Computed values

| Formula | Space group | Case | Method | Remark | Result | experiment |
|---|---|---|---|---|---|---|
| Ta2AsP | #44 | (100) surface, 8.4 Å film | r2SCAN | - | DOS within ~0.2 eV of E_F 0.492 states/eV per atom | - |
| zinc-blende SiGe | - | Sb_{Si}, 1 in 16 | PBE | - | substitutional energy 0.9 eV | - |
| Si3GeN4O2 | #1 | - | PBEsol | - | E_f -1.5 eV per atom | - |
| InGaSSe | #160 | nanosheet, 1 layer | r2SCAN | doubtful: it includes the strain energy of another functional's geometry | E_f -0.7 eV per atom | - |
| InAlAsSb | #17 | - | PBE | - | unit-cell parameter a 6.189 angstrom; cell parameter along the b axis 6.200 angstrom; lattice constant c 6.180 angstrom; ρ 4.740 g/cm³; mean distance to the closest neighbouring atom 2.617 angstrom; smallest interatomic separation 2.537 angstrom | - |
| α-SnSe | - | nanosheet, 3 layers | HSE06 | doubtful | theoretical energy band gap 1.3 eV | SnSe (alpha phase, Pnma): band gap 1.4 eV (few layers, film, 6 layers, 4.2 K, scanning tunneling spectroscopy) |
| Sr2NiWO6 | #87 | (100) surface, 11.2 Å film | PBE | not the ground state | ionization energy 4.8 eV | - |
| Ti | - | (10-10)-oriented slab, about 13 Å thick | PBE | - | DOS within ~0.2 eV of E_F 1.252 states/eV per atom | - |
| Ga2PAs | #31 | (100) surface, 5.9 Å film | HSE06@PBE | - | theoretical minimum direct band gap 2.043 eV | GaP0.5As0.5 (alloy, F-43m): smallest direct gap 2.04 eV (polycrystal, 1e+17 carriers per cm³, 300 K, electroreflectance) |
| Y2AgAuTi4O12 | #6 | - | PBEsol | - | shear sound speed (polycrystalline) 2.067 km s⁻¹; Debye temperature (elastic) 306.2 K | - |
| Zr2HfTiGe4Si4 | C2 | - | r2SCAN | - | E_f -0.5 eV per atom | - |
| InAlO3 | #160 | (11-20) surface, 6.5 Å film | HSE06@PBE | - | ionization energy 7.8 eV | - |
| HfTiN | #65 | neutral v_{N} (next to 4 Hf and 2 Ti), 24-atom cell, from the pure elements | PET-MAD-S 1.6 (machine-learned potential) | - | energy of formation 4.3 eV | - |
| Zn3S2Se | P3m1 | (11-20) surface, 5.8 Å film | PBEsol | - | electron affinity χ 3.7 eV | - |
| Mg3Au | P63/mmc | (0001) surface, 8.6 Å film | LDA | - | WF 3.4 eV | - |
| InGa3As4 | #215 | - | r2SCAN | - | atomic volume 24 Å3/atom | - |
| Zr4TaC5 | #139 | - | SevenNet-l3i5 (machine-learned potential) | - | atomic volume 13 Å3/atom | - |
| HfSiSe | #129 | (100) surface, 3.6 Å film | PBEsol | - | electron affinity χ 4.8 eV | - |
| alpha-cristobalite-like CO2 | #92 | (100) surface, 9.9 Å film | LDA | - | mean distance to the closest neighbouring atom 1.317 angstrom; slab thickness between the outermost nuclei 9.042 angstrom; smallest interatomic separation 1.188 angstrom | - |
| PdNiGeSi | #31 | As_{Si}, 1 in 8 | PBE | - | unit-cell parameter a 3.468 angstrom; cell parameter along the b axis 5.582 angstrom; lattice constant c 6.039 angstrom; avg. dopant–NN distance (8 neighbors) 2.614 angstrom; lattice volume change on a per-atom basis 1.000 % | - |
| InGa3TeS3 | #156 | - | MACE-MPA-0+D3(BJ) (machine-learned potential) | - | atomic volume 25 Å3/atom | - |
| Zn4TeS3 | #215 | - | GLLB-SC | - | theoretical energy band gap 2.3 eV | - |
| alpha-ZrSi | #62 | neutral O_{i}, 32-atom cell, Si-rich | PBEsol | - | energy of formation -2.0 eV | - |
| zinc-blende InSb | F-43m | - | LDA | doubtful | G_Hill 13.80 GPa; aggregate Young's modulus Y (VRH) 37.68 GPa; C11 61.14 GPa; C12 39.11 GPa; C44 16.05 GPa; VRH Poisson's ratio 0.365 | shear modulus 23 GPa (isotropic average), Young's modulus 61.9 GPa (zincblende, isotropic polycrystal average), C11 67.2 GPa (ZnS type, single crystal, adiabatic), C12 36.7 GPa (ZnS type, single crystal, adiabatic), C44 30.2 GPa (cubic ZnS structure), Poisson's ratio 0.298 (isotropic average of measured elastic constants) |